First-principles data

CuAu-ordered InGaSb2 (P-4m2), Si on Sb's site; the study of a defect (r2SCAN+rVV10, against HSE06's band edges); energy of formation of the defect with the Fermi energy at the gap centre, in the growth limit that favours it: 0.45 eV
MnSc2O4 (Fd-3m); DFT-r2SCAN; enthalpy of formation: -3.29 eV per atom
Ag₂₄RuP₂₃S₂₄ (Cm); DFT-r2SCAN (remark: the magnetic order is undecided); net magnetic moment μ: 0.01 μB per atom
BiSbS3 (Pnma); r2SCAN+D4; mass density: 5.62 g/cm3; decomposition energy ΔE_d (compound minus competing phases): 4 meV/atom
HgZn₂Te₃(010) surface (Cc), sites: 1; the study of adsorption in the RPA (on RPBE's orbitals and r2SCAN+rVV10's structures); RPA adsorption energy of CO: -0.11 eV
Ba₃MgSb₂O₉(112̄0) surface (P6₃/mmc); the study of adsorption in HSE06+D4 (starting from r2SCAN's structures) (remark: at this coverage); H adsorption energy (HSE06+D4): 0.328 eV
Ti3P-type Ta₃Ge, H interstitial; DFT-r2SCAN; binding energy for single-H insertion: 0.41 eV; V(host + one H atom) − V(host): 2.0 Å3; change in total cell magnetisation on addition of one hydrogen atom: 0.00 Bohr magnetons
Pb₂AuI₇ (P1̄); r2SCAN+rVV10; enthalpy of formation: -0.46 eV per atom
Mg₂HgTe₃ (Cc); DFT-HSE06; net magnetic moment μ: 0.00 μB per atom
Ni5GeSi (P4/mmm), (112) surface; DFT-r2SCAN (remark: on (112), next to Ni); r²SCAN barrier height E_b for dissociative chemisorption of gaseous H₂O: 0.09 eV; r2SCAN activation energy for dissociation of adsorbed H₂O: 0.70 eV; r2SCAN transition-state energy for H₂O dissociation: 0.092 eV; E_FS(H₂O dissociation, adjacent fragments, r²SCAN): -0.97 eV
half-Heusler ScNiSb; DFT-r2SCAN; average volume per atom: 18.7 A^3/atom
rutile-type RuO₂; DFT-r2SCAN; calculated energy gap: 0.00 eV; vs experimental value: band gap 0 eV (a metal, no gap)
Ba₂₄Mn₇SiO₄₀ (I4̄m2); DFT-HSE06; enthalpy of formation: -2.47 eV per atom
BiSbTe₃ (R3m), H interstitial; the study of a defect (r2SCAN+rVV10, against HSE06's band edges); energy of formation of the defect with the Fermi energy at the gap centre, in the growth limit that favours it: 1.57 eV
KBa2As5 (Cmc21); r2SCAN+rVV10; mass density: 4.78 g/cm3; decomposition energy ΔE_d (compound minus competing phases): -9 meV/atom; cohesive energy: 3.49 eV per atom
KCrF₆ (R3̄); r2SCAN+U; enthalpy of formation: -2.61 eV per atom
Y2Ir2Ge (Immm); DFT-r2SCAN; mass density: 10.53 g/cm3; decomposition energy ΔE_d (compound minus competing phases): 38 meV/atom; cohesive energy: 6.19 eV per atom; density of states at the Fermi level: 0.60 per eV per atom
TmNiC₂(111) surface (Amm2), without spin polarization; DFT-r2SCAN; surface energy γ: 1.60 J/m²
Ba₆Cd₂In (Fmmm); DFT-r2SCAN; net magnetic moment μ: 0.00 μB per atom
L12 Ni₃Cu; r2SCAN, at 300 K with vibrations; phonon-corrected volume V at 300 K from the r2SCAN meta-GGA: 10.83 A^3/atom
Zr2WSi2 (P4/mbm), (111) surface; DFT-r2SCAN; surface energy γ: 2.33 J/m²
CdAsP(011) surface (I2₁2₁2₁); DFT-r2SCAN; surface energy γ: 0.70 J/m²
FeNiAs₄ (P2₁/c); DFT-r2SCAN; G-modulus: 83 GPa; E-modulus: 202 GPa
CuGe2As3 (Cc), (13-3) surface; r2SCAN+rVV10; surface energy γ: 0.87 J/m²